Calculations on Sr2CuInO3S in P4/nmm with r²SCAN+D3(BJ)-ATM yield a calculated lowest direct band-gap energy E_dir of 1.296 eV. Experiment gives it a band gap of 2.29 eV (powder, diffuse reflectance).

Calculations on HgAg2SiS2Se2 in Fmm2 with DFT (PBEsol) (remark: doubtful: the gap is so narrow that the bands may be crossed or inverted) yield a calculated lowest direct band-gap energy E_dir of 0.265 eV.

Calculations on GaNaAs in C2/m (external pressure of 1.5 GPa) with MN15-L yield a calculated lowest direct band-gap energy E_dir of 0.911 eV.

Calculations on CdNaCsSe2 in I-4m2 with hybrid DFT (HSE06) yield a calculated lowest direct band-gap energy E_dir of 2.241 eV.

With GW (G₀W₀@HSE06), we obtain for ordered RbNa0.5Li0.5S in P-4m2 a calculated lowest direct band-gap energy E_dir of 4.862 eV.

Calculations on IrCsSe2 in P63/mmc with B3LYP yield a calculated lowest direct band-gap energy E_dir of 2.389 eV.

Calculations on ordered BeS0.2Te0.8 in Imm2 with revPBE0 yield a calculated lowest direct band-gap energy E_dir of 3.087 eV.

With MN15, we obtain for ordered Mg0.4Cd0.6S in R3m (+0.75% isotropic strain within the (0001) plane) a calculated lowest direct band-gap energy E_dir of 4.012 eV.